r2SCAN meta-GGA predicts that Cu3ScSe3 (#148) has a cell volume per atom of 18.4 A^3/atom.

r2SCAN meta-GGA gives GdMg2Cu9 (#194) a cell volume per atom of 14.3 A^3/atom.

HSE06 hybrid DFT gives Cu2ZnSiSeS3 (Pc) a cell volume per atom of 19.1 A^3/atom.

r2SCAN meta-GGA predicts that Ba3Bi2O (#55) (non-spin-polarized) has a cell volume per atom of 35.9 A^3/atom.

r2SCAN+rVV10 predicts that Sc4O4Te3 (#38) has a cell volume per atom of 17.5 A^3/atom.

r2SCAN+U+rVV10 predicts that perovskite YScO3 has a cell volume per atom of 12.2 A^3/atom.

r2SCAN meta-GGA gives Ba2PdO3 (#71) a cell volume per atom of 17.5 A^3/atom. When it is measured, the volume is 17.39 Å³/atom (diffraction).

HSE06+D3 predicts that Cd2ZnO3 (P-3m1) has a cell volume per atom of 11.6 A^3/atom.

HSE06+D3 predicts that HfGeS3 (#62) has a cell volume per atom of 21.7 A^3/atom.

r2SCAN meta-GGA gives ScMnPt2 (#123) a cell volume per atom of 15.9 A^3/atom.

HSE06 hybrid DFT predicts that Cu16Cd7GeSi8S32 (#8) has a cell volume per atom of 19.5 A^3/atom.

r2SCAN meta-GGA gives ScSn3 (#63) a cell volume per atom of 24.7 A^3/atom.

r2SCAN meta-GGA predicts that Tb4Ag4Ga2Al6H (#3) (non-spin-polarized) has a cell volume per atom of 18.7 A^3/atom.

r2SCAN+rVV10 gives Ba3BiAs4 (#71) a cell volume per atom of 33.3 A^3/atom.

HSEsol gives Cu16OsMo7O32 (P1) a cell volume per atom of 13.1 A^3/atom.

r2SCAN meta-GGA predicts that Ru5In2Ga9 (#139) has a cell volume per atom of 15.8 A^3/atom.

r2SCAN+rVV10 gives AgS2 (#205) a cell volume per atom of 19.5 A^3/atom.

r2SCAN meta-GGA predicts that ZrRh3Zn2 (#164) has a cell volume per atom of 14.6 A^3/atom.

r2SCAN+rVV10 gives K2Sn2O3 (#199) a cell volume per atom of 20.2 A^3/atom. Measurements on K2Sn2O3 (R-3m) find a volume of 21.28 Å³/atom (diffraction).

r2SCAN meta-GGA gives perovskite DyGaO3 a cell volume per atom of 11.0 A^3/atom.

r2SCAN meta-GGA predicts that C11b Ti2Pd has a cell volume per atom of 15.9 A^3/atom. When it is measured, the volume is 16.00 Å³/atom (diffraction).

r2SCAN meta-GGA predicts that Cd2AuAlS4 (Fmm2) has a cell volume per atom of 23.4 A^3/atom.

HSE06 hybrid DFT predicts that BeCdGe2P4 (#82) has a cell volume per atom of 19.9 A^3/atom.

r2SCAN+U predicts that RbVO3 (Pbcm) has a cell volume per atom of 17.2 A^3/atom. When it is measured, the volume is 17.18 Å³/atom (diffraction).

r2SCAN meta-GGA predicts that Ti2TaSe4 (#12) has a cell volume per atom of 19.8 A^3/atom.

HSEsol gives Cu2ZnSiSe4 (#31) a cell volume per atom of 20.8 A^3/atom.

r2SCAN meta-GGA gives UGe2 (Cmmm) a cell volume per atom of 21.2 A^3/atom.

r2SCAN+U predicts that La2Ni2O5 (#15) has a cell volume per atom of 12.7 A^3/atom.

r2SCAN+rVV10 predicts that Zr2Ag3 (#129) has a cell volume per atom of 19.1 A^3/atom.

r2SCAN meta-GGA gives Ti4BN2 (#63) a cell volume per atom of 11.1 A^3/atom.

r2SCAN meta-GGA gives DyZrPd6 (#225) a cell volume per atom of 16.4 A^3/atom.

r2SCAN meta-GGA predicts that FeIr8 (#139) has a cell volume per atom of 14.0 A^3/atom.